Relaxed structures from a DFT study of Ca on In's site in InP (F-43m)

They can include metastable forms and reference structures, such as a clean host or a free molecule. Learned potentials proposed many of the starting structures, and made any amorphous part.

A periodic cell (CaIn26P27, charge +1), relaxed in r2SCAN+rVV10 with forces of up to 0.18 eV/Å left:
54
Lattice="-8.8286 0 8.8286 0 8.8286 8.8286 -8.8286 8.8286 0" pbc="T T T"
In -5.918 3.077 2.914
In -3.032 0.179 3.022
In -8.889 5.868 3.084
P -4.416 4.478 4.412
P -7.375 7.381 4.435
P -10.302 10.374 4.457
In -5.802 0.179 5.8
In -2.916 3.08 5.91
In -11.756 5.903 5.903
In -5.909 5.917 5.899
In -8.84 8.87 5.896
P -7.365 4.404 7.36
P -10.293 7.375 7.364
P -4.444 7.38 7.369
P -7.373 10.348 7.365
P -13.194 10.376 7.356
P -10.268 13.384 7.387
In -5.982 2.874 8.849
In -14.573 5.87 8.773
In -8.833 5.886 8.824
In -11.759 8.871 8.819
In -5.907 8.87 8.831
In -8.832 11.849 8.826
Ca -8.815 16.914 8.843
In -3.085 5.873 8.88
P -16.282 10.14 10.198
P -10.296 4.404 10.294
P -13.217 7.381 10.285
P -7.369 7.374 10.288
P -10.29 10.348 10.287
P -4.469 10.373 10.296
P -13.33 13.154 10.318
P -7.391 13.384 10.266
P -10.647 16.008 10.643
In -8.804 2.871 11.673
In -5.908 5.904 11.747
In -14.741 8.87 11.742
In -11.754 5.917 11.753
In -8.825 8.868 11.752
In -11.792 11.775 11.79
P -10.285 7.381 13.219
P -13.24 10.26 13.245
P -7.36 10.369 13.193
P -16.166 13.153 13.155
P -13.245 16.163 13.24
P -10.319 13.151 13.335
In -8.771 5.873 14.574
In -11.74 8.867 14.748
In -14.694 11.774 14.695
In -8.854 11.69 14.813
P -15.84 16.01 15.841
P -13.152 13.151 16.169
P -10.191 10.125 16.298
In -11.673 11.692 17.634

A periodic cell (CaIn26P27, charge +2, atomic moments summing to 0.5 μB), relaxed in r2SCAN+rVV10 with forces of up to 0.12 eV/Å left:
54
Lattice="-8.8286 0 8.8286 0 8.8286 8.8286 -8.8286 8.8286 0" pbc="T T T"
In -2.665 2.804 0.153
In -5.89 3.042 2.941
In -3.004 0.065 3.041
P -7.489 7.396 4.316
P -4.429 4.529 4.397
P -10.323 10.394 4.406
In -3.313 8.614 5.52
In -5.784 0.067 5.821
In -5.921 6.021 5.806
In -2.958 3.056 5.863
In -11.723 5.788 5.936
In -8.895 8.884 5.856
In -5.916 11.759 5.864
In -8.685 2.8 6.166
P -7.345 4.601 7.331
P -10.328 7.391 7.331
P -7.397 10.321 7.333
P -13.245 10.397 7.328
P -4.449 7.431 7.391
P -10.302 13.324 7.354
P -9.374 1.377 8.293
In -5.902 3.079 8.733
In -3.022 5.873 8.828
In -8.815 6.03 8.843
In -11.802 8.887 8.762
In -8.856 11.803 8.801
In -5.911 8.945 8.853
Ca -8.419 16.541 9.234
P -16.603 10.549 9.874
P -13.343 7.404 10.171
P -10.325 4.603 10.317
P -7.328 7.442 10.33
P -10.324 10.322 10.261
P -4.402 10.338 10.34
P -13.3 13.227 10.318
P -7.398 13.307 10.259
P -10.606 15.893 10.664
In -14.985 8.866 11.507
In -11.852 6.027 11.737
In -8.805 8.946 11.747
In -11.796 11.757 11.74
In -8.914 3.078 11.75
In -5.884 5.944 11.772
In -8.948 14.475 11.987
P -13.474 10.291 13.013
P -10.269 7.436 13.211
P -16.165 13.23 13.188
P -7.319 10.338 13.257
P -13.185 16.105 13.299
P -10.313 12.937 13.459
In -8.828 5.877 14.635
P -15.815 15.893 15.875
P -13.027 12.938 16.179
In -14.498 14.478 17.543
